Ti (space group Fm-3m) by DFT-PBE -> bulk modulus 107 GPa; vs measured: Ti (P63/mmc): bulk modulus = 106.4 GPa (300 K)
rhombohedral Al3LuO6 (space group R3) by SevenNet-l3i5 (machine-learned potential) -> bulk modulus 191 GPa
cubic nickel germanide (space group Pm-3m) by DFT-PBEsol -> bulk modulus 156 GPa
InGaS2 (space group P-3m1) by PBE+D3(BJ) -> bulk modulus 32 GPa
tetragonal ordered GaP0.5As0.5 (space group P-4m2), in the In2PAs lattice by DFT-PBE -> bulk modulus 18 GPa
Janus SnSSe (space group P3m1) by DFT (LDA) -> bulk modulus 38 GPa
cubic ZnAg (space group Pm-3m), in the MnZn lattice by DFT-PBEsol -> bulk modulus 272 GPa
galena (lead(II) sulfide) by DFT-PBEsol -> bulk modulus 60 GPa; vs measured: bulk modulus = 58.6 GPa (295 K, Voigt-Reuss-Hill average of measured elastic constants)
rutile germania (space group P42/mnm) by MACE-MPA-0 (machine-learned potential) -> bulk modulus 204 GPa; vs measured: bulk modulus = 265 GPa (rutile type, K' fixed at 4, high-pressure X-ray diffraction)
trigonal Mg4GeSnO8 (space group P3m1) by SevenNet-0 (machine-learned potential) -> bulk modulus 100 GPa
L12 Ru3Nb by BLYP -> bulk modulus 236 GPa
trigonal ordered Si0.5Ge0.5 (space group P3m1) by DFT-PBE -> bulk modulus 75 GPa
monoclinic Al6CuRu2 (space group C2/m) by PET-OMAD-S (machine-learned potential) -> bulk modulus 135 GPa
Y2AsPO8 (space group I-42d) by MACE-MPA-0 (machine-learned potential) -> bulk modulus 71 GPa
β-cobalt by DFT-PBEsol -> bulk modulus 241 GPa; vs measured: bulk modulus = 187 GPa (fcc)
L12 SnMg3 by DFT-PBE -> bulk modulus 45 GPa
hexagonal AlScY2O6 (space group P-6m2) by DFT-PBEsol -> bulk modulus 171 GPa
hexagonal GaFe2Si (space group P-6m2) by MACE-MPA-0 (machine-learned potential) -> bulk modulus 137 GPa
monoclinic NiPtIr2Si4 (space group Pm) by SevenNet-0 (machine-learned potential) -> bulk modulus 154 GPa
orthorhombic Al7Ru2Nb3 (space group Fmmm) by PET-OMat-S (machine-learned potential) -> bulk modulus 154 GPa
WC-type niobium nitride by DFT-PBEsol -> bulk modulus 339 GPa; vs measured: NbN (hexagonal epsilon-NbN, P63/mmc): bulk modulus = 373.3 GPa (ceramic, 300 K, ultrasonic interferometry)
cubic Co3Ag (space group Pm-3m) by MACE-MPA-0 (machine-learned potential) -> bulk modulus 167 GPa
cubic TiCo (space group Pm-3m) by AM05 (remark: doubtful) -> bulk modulus 199 GPa; vs measured: bulk modulus = 154 GPa
monoclinic Al2GaScN4 (space group Pm) by MACE-MPA-0 (machine-learned potential) -> bulk modulus 158 GPa